DFT results

r²SCAN predicts that VTa3O10 in Pm, no. 6 (under 15 GPa pressure) has a harmonic average of the effective mass of holes over crystal directions of 2.122 m₀.
MACE-MPA-0 (machine-learned potential) predicts that ZrSiC2 in P3m1, no. 156 (biaxial ε∥ = -2%, (0001) plane) has an atomic volume of 13 Å³/atom.
HSE06@PBE predicts that nitratine (NaNO3) in R-3c (+2.4% biaxial strain in the (0001) plane) has a calculated direct gap Eg,dir of 5.417 eV.
MACE-MPA-0 (machine-learned potential) predicts that LaMnGa2 in P4/mmm (+1.2% biaxial strain in the (001) plane) has an atomic volume of 20 Å³/atom.
r²SCAN gives TaHfCSi in R3m, no. 160 an enthalpy of formation of -0.6 eV atom⁻¹.
PET-OMat-S (machine-learned potential) gives NaCl-type aluminium arsenide an atomic volume of 19 Å³/atom. As measured, AlAs (F-43m) has a volume of 22.67 Å³/atom (diffraction).
TASK predicts that SnTiBa2O6 in Pmm2, no. 25 (under uniaxial strain of +1.6% in the [001] direction) has a calculated bandgap energy of 3.2 eV.
PET-OMat-S (machine-learned potential) predicts that Ga2InN3 in P3m1, no. 156 has an enthalpy of formation of -0.3 eV atom⁻¹.
PET-OMAD-S (machine-learned potential) gives body-centered cubic vanadium metal (under 20 GPa pressure) an atomic volume of 12 Å³/atom. In the lab, V (Im-3m) at ambient pressure shows a volume of 13.82 Å³/atom (diffraction).
PET-OMat-S (machine-learned potential) gives Ga4InN5 in R-3m an atomic volume of 10 Å³/atom.
PBEsol gives rock-salt HgTe in Fm-3m an atomic volume of 27 Å³/atom. In the lab, HgTe (F-43m) shows a volume of 33.50 Å³/atom (diffraction).
PBE gives silver aluminum ditelluride in I-42d, no. 122 a calculated bandgap energy of 1.2 eV. In the lab, it shows a band gap of 2.3 eV.